DFT results

crystal; space group; system; theory; result; measured
beta-MnS; F-43m; element: Mn; r2SCAN+U (U by linear response); band gap by r2SCAN+U, with its own U and no V 3.67 eV; -
spinel MgCr2O4; -; -; r2SCAN+U; bulk modulus 187 GPa; bulk modulus = 189 GPa (spinel)
KInBr2; Fm-3m; -; HSE; computed band gap 3.40 eV; -
KCN; R3m; -; HSE; computed least direct gap 7.25 eV; -
nickel cobalt oxide NiCoO4; P2/m; -; r2SCAN+U; "density 4.85 g/cm³; energy above competing phases 159 meV/atom"; -
CoICl; I212121; -; r2SCAN+U; "largest altermagnetic splitting 0.44 eV; mean altermagnetic splitting 0.062 eV; lead of the best altermagnetic order over the best other 5.3 meV per magnetic atom"; -
tungsten cobalt phosphide WCo5P3; Amm2; -; r²SCAN; volume 11.2 Å³/atom; -
AgSnF6; P-1; -; r2SCAN+rVV10; "density 5.10 g/cm³; energy above competing phases -24 meV/atom; cohesive energy 3.69 eV/atom"; -
La-Rh-Pb compound La2Rh2Pb; P4/mbm; -; r²SCAN; formation energy -0.78 eV/atom; -
NaSbTeO6; R3; -; r²SCAN; "density 4.66 g/cm³; cohesive energy 3.97 eV/atom"; -
strontium chromium ruthenium oxide Sr2CrRuO6; Cmc21; transition: Curie; r2SCAN linear response; "mean-field Curie temperature by linear response 1054 K; Curie-Weiss temperature by linear response -1070 K; magnon bandwidth by linear response 236 meV"; -
thallium bismuth telluride TlBiTe2; R-3m; -; HSE; "computed least direct gap 0.79 eV; density 7.81 g/cm³; energy above competing phases -44 meV/atom"; density = 8.06 g/cm³